DFT results

NaAlF4 in Cmcm / r²SCAN+rVV10 / theoretical density: 3.00 g/cc / formation energy ΔEcp relative to the most competing phases: 7 meV/atom / E_coh per atom: 5.04 eV per atom
Sr4As2O (103) surface in I4/mmm, no. 139 / r²SCAN+rVV10 / surface energy: 0.9 J/m^2
NbRhSi in Pnma, no. 62 / phonons alone in r²SCAN, at 300 K / electron MFP at room temperature (r²SCAN, incl. SOC correction if any): 10.3 nm / resistivity due to phonon scattering at room temperature, calculated with the r2SCAN functional and any correction for spin-orbit interaction: 51.87 uOhm cm
Th2Zn2Te in R-3m, no. 166 / r²SCAN+rVV10 / theoretical density: 9.34 g/cc / formation energy ΔEcp relative to the most competing phases: -47 meV/atom / E_coh per atom: 4.46 eV per atom / density of states at the Fermi level: 0.45 per eV per atom
ilmenite-type CuVO3 in R-3, no. 148 / r²SCAN+rVV10 / mean linear thermal expansion coefficient at room temperature within the full quasi-harmonic approximation (r2SCAN): 13.8 10⁻⁶/K / fraction of the positive contribution to thermal expansion canceled by modes with negative Grüneisen parameters at room temperature (r2SCAN): 0.00 %
Pd2BiTe in P-6m2, no. 187 / Meep, on r²SCAN+rVV10 / extinction ratio of the wire grid at 193 nm: 13.4 dB / TM transmittance of the wire-grid polarizer at 193 nm: 25 %
Zn2NCl in Pna21 / G0W0 with spin-orbit coupling / calculated bandgap energy: 4.1 eV; vs experiment: band gap 3.21 eV
stannite silver zinc tin sulfide / HSE / net magnetization: 0.0 μB/atom
Zr4Al2S in I-42d, no. 122, spin-orbit: if heavy / r²SCAN / phonon-limited resistivity at room temperature along the most conductive direction (r2SCAN, with any spin-orbit correction): 81.66 uOhm cm / ratio of worst-direction to best-direction resistivity in r2SCAN, after any SOC correction: 1.33 / electron-phonon resistivity at 77 K in the Ziman approximation: 17.13 uOhm cm / r2SCAN phonon-limited temperature coefficient of resistivity α at room temperature with any correction for spin-orbit coupling: 0.359 % per K / Drude momentum relaxation time of electrons at room temperature in r2SCAN, with any spin-orbit coupling correction included: 7.1 fs / r²SCAN intraband plasma frequency with spin-orbit coupling correction, if any: 2.66 eV
Cu2ZnSiSe4 in Pmn21 / an independent-particle absorption spectrum (r²SCAN+rVV10, shifted to HSE06's gap) / calculated optical absorption edge minus bandgap: 0.23 eV / birefringence Δn at 589 nm: 0.203 / 589 nm refractive index: 2.99
D019 Fe3Ga (0001) surface in P63/mmc, no. 194 / r²SCAN / E_vac − EF: 4.8 eV
LiYPdGe2 (102) surface in I-4m2, no. 119 / r²SCAN / surface energy: 1.3 J/m^2
SrWN3 in P1, no. 1 / r²SCAN+rVV10 / bulk modulus B: 116 GPa
zircon-type ZrSiO4, temperature: 300 / r²SCAN / c-axis κ_lat at room temperature from first-principles Boltzmann transport (r²SCAN): 24.16 W/mK; vs experiment: thermal conductivity 4.05 W/(m K) (zircon, single crystal, along c, 311 K, natural mineral, high vacuum apparatus)
Ni4SnSb12 in Im-3, (100) surface, no spin / r²SCAN / surface energy: 0.4 J/m^2
SrPtSi in P213, no. 198 / r²SCAN+rVV10, harmonic / lowest phonon frequency at cell-doubling wave vectors from r2SCAN (negative values denote imaginary modes): 49 cm⁻¹ / highest q = 0 phonon frequency from the analytic part of the r2SCAN dynamical matrix: 396 cm⁻¹ / minimum optical phonon frequency at q = 0 (r2SCAN, imaginary given as negative): 62 cm⁻¹ / average phonon frequency (r2SCAN): 177 cm⁻¹ / zero-point energy (ZPE) calculated with r2SCAN: 32.9 meV/atom / upper-to-lower edge frequency ratio of the lowest phonon band gap from dispersion-corrected r2SCAN (1 if no gap): 1.41
Hg2Zn2TeS3 in C2, no. 5 / strained cells' stresses (r²SCAN+rVV10) / AMSET input longitudinal modulus: 91 GPa
Mg2RhGe in P63/mmc, no. 194 / r²SCAN / average interband ε2 from 800 to 2500 nm: 17.7 / spectrally averaged (700–1350 nm) volume-normalised absorption of a small nanosphere in water: 4.4 μm² per μm³ / spectrally averaged (400–700 nm) volume-normalised absorption of a small nanosphere in water: 21.9 μm² per μm³
Ga4Te3 in Pnnm, no. 58 / Boltzmann equation in r²SCAN+rVV10 / coherence fraction κC/(κP + κC) at room temperature from r2SCAN BTE calculations: 13.00 % / average relative linewidth ⟨Γ/ω⟩ at room temperature from the r2SCAN phonon Boltzmann equation: 3.20 % / average lattice thermal conductivity at room temperature from the Boltzmann transport equation with r2SCAN: 1.10 W/mK
Ti2Mo2C3 in C2/m / r²SCAN / ρ(300 K) for 8 nm × 8 nm wire (r2SCAN, SOC-corrected where applicable): 31.8 uOhm cm / Drude momentum relaxation time of electrons at room temperature in r2SCAN, with any spin-orbit coupling correction included: 13.9 fs / ρph(77 K) from Ziman's formula (r2SCAN, with any SOC correction): 1.79 uOhm cm / r²SCAN intraband plasma frequency with spin-orbit coupling correction, if any: 4.04 eV / r2SCAN phonon-limited temperature coefficient of resistivity α at room temperature with any correction for spin-orbit coupling: 0.448 % per K / ρ_max/ρ_min over crystal directions: 1.92
Ta2Nb2C3 in C2/m, no. 12 / r²SCAN / E_f: -0.7 eV per atom
Pb2Bi2Se4S in P-3m1, no. 164 / HSE06+D3 / E_f: -0.5 eV per atom
stannite copper magnesium tin sulfide, temperature: 300, mass of: S, mass: 103.3 / Boltzmann equation in r²SCAN, with S's mass set to 103.3 / relative coherence contribution to the lattice thermal conductivity at room temperature (BTE, r2SCAN, one element's mass changed): 2.02 % / four-phonon contribution to the total scattering rate of heat-carrying phonons at room temperature with one element's mass modified (BTE, r2SCAN): 17.3 % / phonon mean free path at 50% cumulative lattice thermal conductivity at room temperature (BTE, r2SCAN, one element's mass changed): 107.0 nm / BTE-calculated LTC along the a axis at room temperature using r2SCAN with one element assigned a different mass: 5.86 W/mK / r2SCAN lattice thermal conductivity κ_lat in the b direction at room temperature from the Boltzmann transport equation with one element's mass altered: 5.86 W/mK / c-axis lattice thermal conductivity at room temperature from the Boltzmann transport equation in r2SCAN with the atomic mass of one element altered: 4.76 W/mK
Li5BiS4 in Immm, no. 71 / HSE / mean atomic volume: 19 Å³/atom